crystal & symmetry & system & functional & remark & result & measured \\
\hline
cubic TiFeCo$_{2}$ & Fm$\bar{3}$m & double counting: fixed, kelvin: 600 & PBEsol+DMFT at 600 K with a fixed double counting & - & magnetic ions' share of the states at the poorer edge of the gap by DMFT, taken as 0 if there is no gap or a wide band sets it 0.0 % & - \\
ThCuSn & I41md & - & PBE & - & density 9.52 g/cm³; energy above competing phases 14 meV/atom; cohesive energy 4.77 eV/atom; states at Fermi level 0.82 per eV per atom & - \\
O1-cobalt(IV) oxide & - & - & r2SCAN & - & energy of formation -1.00 eV per atom & - \\
triclinic Bi$_{4}$CuCoO$_{8}$ & P$\bar{1}$ & - & r2SCAN+U & the magnetic order is undecided & largest atomic moment 2.50 μB; magnetisation 0.00 T; lead of parallel spins over the best other order -96 meV per magnetic atom & - \\
rhombohedral ScSn$_{2}$NbO$_{6}$ & R3m & - & PBEsol & - & net moment 0.00 μB per atom & - \\
Ni15Al4Sn & P4/mmm & - & r2SCAN & the magnetic order is undecided & largest atomic moment 0.40 μB; magnetisation 0.20 T; size of the spin polarisation at Fermi level 62 %; lead of parallel spins over the best other order 0.0 meV per magnetic atom & - \\
LiNbO3-type FeScO$_{3}$ & R3c & - & r2SCAN+U & - & density 4.54 g/cm³ & - \\
trigonal Mn$_{2}$PdF$_{6}$ & P$\bar{3}$1m & - & r2SCAN+U & - & largest atomic moment 4.22 μB; magnetisation 0.79 T; lead of parallel spins over the best other order -95 meV per magnetic atom & - \\
monoclinic CsCr$_{5}$S$_{8}$ & C2/m & - & r2SCAN & - & net moment 0.00 μB per atom & - \\
orthorhombic silver tetrachloropalladate(II) & Cmce & - & r2SCAN+rVV10 & - & energy of formation -0.68 eV per atom & - \\
Y3AgSe5 & Cm & - & HSEsol & - & theoretical least direct gap 2.37 eV; density 5.43 g/cm³; energy above competing phases 50 meV/atom & - \\
rhombohedral PtGeF$_{6}$ & R$\bar{3}$ & - & r2SCAN & - & density 6.23 g/cm³; energy above competing phases 52 meV/atom; cohesive energy 3.83 eV/atom & - \\
cubic K$_{2}$NaCuF$_{6}$ & Fm$\bar{3}$m & - & PBE & - & theoretical least direct gap 1.22 eV & - \\
cubic chromium ditelluride & Pa$\bar{3}$ & - & r2SCAN & the magnetic order is undecided & net moment 0.00 μB per atom & CrTe2 (P-3m1): saturation moment per atom = 0.7 μB (magnetisation) \\
MnV6O7 & P-3m1 & - & r2SCAN+U & - & volume 10.7 Å³ per atom & - \\
hexagonal Co(OH)Cl & P6$_{3}$mc & - & r2SCAN+rVV10 & - & net moment 0.75 μB per atom & - \\
KCN & I4mm & - & PBE0 & - & volume 22.9 Å³ per atom & - \\
tetragonal lanthanum(III) phosphate & I4$_{1}$/amd & - & r2SCAN & - & net moment 0.00 μB per atom & - \\
monoclinic EuInBS$_{3}$ & C2/m & - & r2SCAN+rVV10 & - & energy of formation -1.01 eV per atom & - \\
KAlO2 & Cmce & - & r2SCAN & - & density 2.65 g/cm³; energy above competing phases 62 meV/atom; cohesive energy 5.28 eV/atom & - \\
monoclinic Li$_{2}$MnFeO$_{4}$ & C2/c & - & a study of an altermagnet's splitting in HSE06 (with PBE+U's k-mesh correction) & - & mean altermagnetic splitting in HSE06 0.081 eV & - \\
rhombohedral HgReCl$_{6}$ & R3 & - & HSE06 & - & volume 30.8 Å³ per atom & - \\
tetragonal CuNiCl$_{4}$ & I$\bar{4}$ & - & r2SCAN & - & density 2.98 g/cm³; cohesive energy 3.03 eV/atom & - \\
Cs2RbHgF5 & I4/mcm & - & r2SCAN & - & volume 22.9 Å³ per atom & - \\
monoclinic Na$_{8}$Fe$_{3}$S$_{8}$ & C2 & - & r2SCAN & - & volume 21.4 Å³ per atom & - \\
rhombohedral AgYS$_{2}$ & R$\bar{3}$m & spin polarisation off & r2SCAN+rVV10 & - & shear modulus 20 GPa; Young's modulus 54 GPa & - \\
BaBiO2Cl & Cmcm & - & HSE06+D3 & - & net moment 0.00 μB per atom & - \\
CsSrAs & P4/nmm & - & r2SCAN & - & net moment 0.00 μB per atom & - \\
cubic Mn$_{2}$RhPd & Fm$\bar{3}$m & - & r2SCAN & - & density 9.14 g/cm³; energy above competing phases 20 meV/atom; cohesive energy 4.46 eV/atom; states at Fermi level 0.31 per eV per atom & - \\
tetragonal CsRbPdI$_{4}$ & I$\bar{4}$m2 & - & r2SCAN+rVV10 & - & theoretical band gap 1.18 eV & - \\
monoclinic La$_{2}$MgRhO$_{6}$ & P2$_{1}$/c & - & r2SCAN & - & density 6.76 g/cm³; energy above competing phases -34 meV/atom; cohesive energy 6.00 eV/atom & - \\
tetragonal K$_{4}$Cu$_{4}$AlF$_{15}$ & P4/m & - & r2SCAN & - & net moment 0.00 μB per atom & - \\